At the DFT-HSE06 level, a sheet of ZrSnS2Se2 [Pm] (3 layers) (remark: doubtful: the gap is so narrow that the bands may be crossed or inverted) shows a computed Eg (direct) of 0.870 eV.
At the HSE06@PBE level, a freestanding sheet of monoclinic ordered W0.5Mo0.5Se1.5Te0.5 [C2/m, No. 12] (2L) shows an electron affinity of 3.26 eV.
According to r²SCAN+rVV10, PtSeS [P3m1] has a near-Fermi-level density of states (DOS, window half-width ≈ 0.4 eV) of 0.090 states/eV per atom.
At the DFT (LDA) level, a freestanding sheet of α-GeSe (2L) shows an electron affinity of 3.86 eV. In experiments on GeSe (Pnma), the electron affinity is 4.27 eV (ionisation energy less the band gap).
According to DFT-r2SCAN, a freestanding sheet of gallium selenide (GaSe) has an ionisation energy of 6.14 eV.
According to DFT-PBE, monoclinic scandium aluminum oxide (ScAl3O6) [Cm, No. 8] has a computed E_gap of 4.36 eV.
According to PET-MAD-S 1.6+D3(BJ) (machine-learned potential), a freestanding sheet of rhombohedral ordered InSe0.5S0.5 [R3m, No. 160] (1 layer thick) has a cleaving energy of 0.31 J m-2.
According to PET-OMAD-S (machine-learned potential), a (10-10) slab of rhombohedral titanium niobium carbide (TiNbC2) [R-3m, No. 166] (5.4 Å thin film) has a specific surface energy of 3.93 J m-2.
According to MACE-MPA-0 (machine-learned potential), a (001) slab of orthorhombic FeCo2 intermetallic [Cmcm, No. 63] (4.1 Å thin film) has a specific surface energy of 1.99 J m-2.
According to DFT-PBEsol, TiTaSi2 [P-6m2] has an a of 2.907 Å, a c lattice constant of 8.265 Å, a density of 7.823 g/cm^3, a mean distance to the closest neighbouring atom of 2.648 Å and a minimum atomic pair distance r_min of 2.633 Å.
At the PBE+D3 level, a (11-20) slab of rhombohedral gallium aluminum oxide (GaAlO3) [R3c, No. 161] (4.9 Å thin film) shows an ionisation energy of 6.75 eV.
At the DFT-PBEsol level, the (001) surface of PbF2 [P212121] (4.0 Å film) shows a specific surface energy of 0.20 J m-2.
At the DFT-PBE level, a V_N^{×} center (site 1 of 2) in monoclinic AlAuC2N4 [C2/m, No. 12] (24-site supercell, all Δμ = 0 relative to the elemental phases) shows a formation energy of 2.43 eV.
At the DFT-PBEsol level, cubic BaClNaO6Sr [F-43m, No. 216] shows a heat of formation of -1.38 eV per atom.
According to DFT-PBE, a thin film exposing the (110) face of Al (roughly 10 Å in thickness, outermost Al sites occupied by Co) has a near-Fermi-level density of states (DOS, window half-width ≈ 0.2 eV) of 0.618 states/eV per atom.
According to DFT-HSE06, a thin film exposing the (11-20) face of tantalum nitride (TaN) (roughly 9 Å in thickness, outermost Ta sites occupied by W) (remark: doubtful: this k-mesh is coarse for a metal) has a vacuum work function of 4.85 eV.
According to MACE-MPA-0 (machine-learned potential), monoclinic Fe2Co5 intermetallic [C2/m, No. 12] has an atomic volume of 11.3 Å³ per atom.
At the DFT-PBE level, a (110) slab of cubic nickel silicide (NiSi2) [Fm-3m, No. 225] (11.4 Å thin film) shows a vacuum work function of 4.61 eV. In experiments on NiSi2 (Fm-3m), the work function is 5.03 eV.
At the PBE0@PBE level, BC8 C shows a computed E_gap of 4.31 eV. In experiments on C (diamond), the band gap is 5.5 eV (indirect, CVD diamond, EELS).
According to r²SCAN+rVV10, trigonal ordered SnS0.5Se0.5Te [P3m1, No. 156] has a near-Fermi-level density of states (DOS, window half-width ≈ 0.4 eV) of 0.305 states/eV per atom.
At the DFT-HSE06 level, monoclinic ordered Ga0.4Al0.6As (11-20) [Cm, No. 8] (8.0 Å thin film) shows an ionisation energy of 5.65 eV.
According to DFT-PBE, hexagonal manganese telluride (MnTe) [P6_3/mmc, No. 194] (remark: not the ground state) has a net magnetic moment μ of 2.00 Bohr magnetons per atom.
At the rev-vdW-DF2 level, hexagonal niobium tungsten telluride (NbWTe4) [P-6m2, No. 187] shows an a of 3.601 Å and a c lattice constant of 13.90 Å.
According to PET-OMAD-S (machine-learned potential), CdZn4S5 [I-4m2] has a G_VRH of 29.16 GPa, a modulus of elasticity (Hill average) of 77.11 GPa, an elastic modulus C11 of 119.2 GPa, an elastic modulus C12 of 35.78 GPa, an elastic modulus C13 of 60.56 GPa and an elastic modulus C33 of 98.38 GPa.
At the DFT-PBE level, orthorhombic ordered In0.5Sc0.5N (010) [Pna2_1, No. 33] (10.6 Å thin film) shows a computed Eg (direct) of 1.831 eV.
At the RPBE level, Fe3Sn [Fm-3m] shows a near-Fermi-level density of states (DOS, window half-width ≈ 0.2 eV) of 0.825 states/eV per atom, a mean carrier speed at the Fermi energy of 3.480 10⁵ m/s, a near-EF spin polarization of -36.39 % and a largest single-site spin moment (m_max) of 2.527 μ_B. Measurements on Fe3Sn (P63/mmc) find an ordered moment of 2.27 μB (single crystal, for Fe, 2 K, SQUID saturation magnetisation per Fe).
According to DFT-r2SCAN, a Si_Ge^{×} center in triclinic ordered Zr0.5Ti0.5Si0.75Ge0.25 [P1, No. 1] (32-site supercell, all Δμ = 0 relative to the elemental phases) (remark: doubtful: it includes the strain energy of another functional's geometry) has a formation energy of -0.30 eV.
At the DFT (LDA) level, trigonal yttrium scandium indium nitride (YScInN3) [P3m1, No. 156] shows a computed largest eigenvalue gap in the neighborhood of the Fermi level of 1.059 eV and a computed electronic gap between occupied and empty levels of 1.059 eV.
At the DFT-PBE level, trigonal GeSi2 (11-20) [P3m1, No. 156] (H-passivated thin film, t = 3.9 Å) (remark: doubtful: it includes the strain energy of another functional's geometry) shows a γ (relative to bulk and molecular H2) of 0.172 J m-2.
At the DFT-PBEsol level, beta-SiZr (110) (10.5 Å thin film) shows a mean distance to the closest neighbouring atom of 2.554 Å, a separation of the film's two opposite outermost atomic planes of 8.966 Å and a minimum atomic pair distance r_min of 2.422 Å.
According to PW91, the (001) surface of Ruddlesden-Popper Ba2SnO4 [I4/mmm] (19.8 Å film) has an ionisation energy of 3.78 eV.
According to EAM (force field), monoclinic ordered W0.25Mo0.75 [C2/m, No. 12] has a G_VRH of 131.8 GPa, a modulus of elasticity (Hill average) of 344.2 GPa, a νH of 0.305, a longitudinal wave velocity of the polycrystalline aggregate of 6.152 km/s, a speed of sound (shear waves, polycrystal) of 3.257 km/s and an elastic Debye temperature θD of 432.4 K.